DFT results

Task: estimate the r2SCANh result for chalcopyrite CuGaS2.
Answer: heat of formation -0.76 eV/atom

Q: What does r2SCAN give for La2CuAs2 (space group P63/mmc)?
A: The theoretical density is 6.65 g/cm^3, the energy above the convex hull of competing phases is 87 meV atom⁻¹, the atomisation energy per atom is 4.88 eV/atom and the DOS at the Fermi level is 0.41 per eV per atom.

Q: What does HSE06 give for CsRbTe (space group Pnma)?
A: The calculated smallest direct gap is 2.80 eV.

Q: What does PBE give for Zn7N4I2 (space group F-43m)?
A: The heat of formation is 0.03 eV/atom.

Task: estimate the r2SCAN result for CaZn2 (space group Imma).
Answer: calculated E_gap 0.00 eV

Q: What does r2SCAN give for ZrTcP (space group Pnma)?
A: The magnetization M is 0.00 Bohr magnetons per atom.

Q: What does HSE06 give for LiCuO2 (space group C2/m)?
A: The calculated E_gap is 2.31 eV.

Task: estimate the PBE, unrelaxed result for calcite-type NiCO3.
Answer: average altermagnetic spin splitting (PBE) 0.049 eV, maximum altermagnetic spin splitting (PBE) 0.32 eV and largest on-site moment m_max in GGA-PBE 1.54 Bohr magnetons

Task: estimate the r2SCAN result for Sm7Tl6Si2 (space group Cmmm).
Answer: theoretical density 9.65 g/cm^3, energy above the convex hull of competing phases 25 meV atom⁻¹ and DOS at the Fermi level 0.48 per eV per atom

Task: estimate the r2SCAN+U result for Ac2MnTcO6 (space group Fm-3m).
Answer: theoretical density 8.73 g/cm^3

Task: estimate the r2SCAN+U result for NaV2SiO6 (space group Cc).
Answer: mean atomic volume 11.4 A^3/atom

Task: estimate the r2SCAN+rVV10 result for MgAl2S4 (space group R3m).
Answer: mean atomic volume 20.0 A^3/atom
Experiment gives MgAl2S4 (Pnma) a volume of 19.10 Å³/atom (diffraction).

Task: estimate the HSE06 result for Rb2HgF4 (space group P4/mmm).
Answer: calculated smallest direct gap 4.28 eV

Q: What does PBEsol+DMFT at 1200 K with a fixed double counting, paramagnetic give for Fe3Si (space group Pm-3m) (double counting: fixed, kelvin: 1200)?
A: The charge gap of the paramagnetic DMFT solution is 0.0 eV, the DMFT mass renormalization is 2.6, the γ_DMFT per f.u. is 66.5 mJ/(mol K²), the largest long-lived local moment along one axis in paramagnetic DMFT is 1.6 Bohr magnetons and the largest instantaneous local magnetic moment along one axis from DMFT is 2.17 Bohr magnetons.
When Fe3Si (Fm-3m) is measured, the band gap is 0 eV (metallic, no gap).

Task: estimate the HSE06 result for CsGa4As3Se2 (space group P-4m2).
Answer: calculated smallest direct gap 1.53 eV

Task: estimate the HSE06+D3 result for PtBrCl (space group P21/c).
Answer: heat of formation -0.40 eV/atom